Simulation summary

Compound; Space group; Case; Functional; Remark; Volume [Å³/atom]; lab value
CuAl2-type In2Ag; -; -; r2SCAN+SOC; -; 22.4; volume 22.17 Å³/atom (diffraction)
ZnCu2I4; I-42m; -; r2SCAN+D3(BJ)-ATM; -; 30.6; -
Ga3Al3B2P8; R3m; -; PBEsol; -; 18.1; -
HfTiSe2Te2; P3m1; +1% biaxial strain in the (0001) plane; r2SCAN+rVV10; -; 26.9; -
Hf6Te3Se; Amm2; -; rVV10; -; 24.9; -
In4Ga3N3As4; R3m; -; HSE06; -; 20.3; -
In2Te; C2/m; -; PET-OMat-S (machine-learned potential); doubtful; 32.2; -
GaCuPdBa; R3m; -; rev-vdW-DF2; -; 23.7; -
SnAlCuTe4; I-4; -; PBEsol; -; 30.3; -
CrNb6; C2/m; uniaxial [100] strain of -0.5%; SevenNet-l3i5 (machine-learned potential); -; 17.5; -
Cu2Ag2TiZr3; I4mm; -; PET-OMat-S (machine-learned potential); -; 18.2; -
IrCo3GeSi3; R3; -; rev-vdW-DF2; -; 11.9; -